Task: estimate the non-SCC DFTB (tight binding) result for SiO2 (silica) [P2_1].
Answer: volume per atom 13.9 Å3/atom
Measurements on SiO2 (P3221) find a volume of 13.03 Å³/atom (diffraction).